trigonal GaAlN2 [#156], -1.2% biaxial strain in the (10-10) plane by LDA -> calculated direct band gap 3.107 eV
monoclinic CoPtAl2 [#4] by TM -> total magnetic moment per atom 0.3 μB/atom
tetragonal Ti2W [#139], +1.5% biaxial strain in the (001) plane by r2SCAN+SOC -> density of states within about 0.2 eV of the Fermi energy 1.657 states/eV per atom, mean Fermi velocity ⟨v_F⟩ 2.474 10⁵ m/s, ΔE vs. the undeformed cell 4.567 meV atom⁻¹, ⟨σ_∥⟩ (tension positive) 2.590 GPa
tetragonal K4Sr4AsPBi2 [#107] by HSE06 -> density 3.433 g/cm^3, average nearest-neighbour interatomic distance 3.227 Å, lattice parameter a 7.811 Å, length of lattice vector c 16.34 Å, average first-shell bond length around the K site 4.199 Å
LaCu2Ag3 [P6/mmm], on the lattice of LaPt2Ag3 by r2SCAN -> c-axis resistivity–mean free path product 8.552 10⁻¹⁶ Ω m²
monoclinic Ge4S2SeTe [#8], at 2 GPa by PBEsol (remark: without LO-TO splitting) -> highest-frequency Γ mode without LO–TO splitting 260 cm-1
cubic BaSrLuBiO6 [#216] by OFR2 -> atomic volume 15 Å3/atom
orthorhombic MgHg4SeTe4 [#44] by r2SCAN+rVV10 -> atomic volume 33 Å3/atom
tetragonal RuAl2 [#139] by r2SCAN -> lattice parameter a 3.122 Å, length of lattice vector c 8.444 Å, density 6.255 g/cm^3, average nearest-neighbour interatomic distance 2.584 Å, average nearest-neighbor distance around Al (CN = 14) 2.796 Å; vs observed: RuAl2 (Fddd): density = 6.206 g/cm³ (X-ray)
tetragonal NbMoCo6 [#123] by MACE-MPA-0 (machine-learned potential) -> formation enthalpy 0.0 eV atom⁻¹
TiAuAl2 [P4/mmm] by HSE06 -> formation enthalpy -0.5 eV atom⁻¹
β-MgAgSb [#129], +2.25% biaxial strain in the (100) plane by HSE06 -> calculated energy gap 0.0 eV; vs observed: unstrained MgAgSb (I-4c2): band gap = 0.16 eV (estimate from experiment)
Ti2AgB2 [Cmmm] by HSE06 -> softest optical mode frequency at q = 0 (negative if unstable) 145.7 cm-1
W4AlC [I422] by MS2 -> density of states within about 0.4 eV of the Fermi energy 0.591 states/eV per atom
TlAlPAs [Cc] by PET-OMat-S (machine-learned potential) -> formation enthalpy -0.2 eV atom⁻¹
orthorhombic CN [#58], -4.5% biaxial strain in the (010) plane by PET-OMat-S (machine-learned potential) -> atomic volume 6 Å3/atom
8H-SiC [#186], at 6 GPa by PBEsol (remark: without LO-TO splitting) -> highest-frequency Γ mode without LO–TO splitting 969 cm-1; vs observed: SiC (3-layer polytype, F-43m) at ambient pressure: highest zone-centre phonon = 795 cm⁻¹ (Raman)
trigonal SnGe12Si3 [#156], -1.5% biaxial strain in the (0001) plane by PBEsol -> atomic volume 22 Å3/atom
fluorite-type NiSi2, -1% biaxial strain in the (001) plane by LDA -> resistivity–mean free path product in the basal plane 12.56 10⁻¹⁶ Ω m², c-axis resistivity–mean free path product 11.79 10⁻¹⁶ Ω m², ΔE vs. the undeformed cell 1.076 meV atom⁻¹, ⟨σ_∥⟩ (tension positive) -1.565 GPa
Y2SiS [P4/mmm] by HSEsol -> atomic volume 22 Å3/atom
rock-salt PbSe by PBEsol -> lattice parameter a 6.103 Å, density 8.362 g/cm^3, average nearest-neighbour interatomic distance 3.051 Å, shortest Se nearest-neighbour distance 3.051 Å, longest center-to-vertex distance in the Se coordination polyhedron 3.051 Å; vs observed: a = 6.152 Å (rock-salt), density = 8.26 g/cm³ (rock salt)
orthorhombic SrO2 [#63], -3% uniaxial strain along [100], other dimensions held by B3LYP -> calculated direct band gap 5.152 eV
tetragonal MoIr2Ga [#123] by PBEsol -> bulk modulus B 285 GPa
tetragonal Cd4SeSPo2 [#82] by sX-LDA -> calculated energy gap 0.4 eV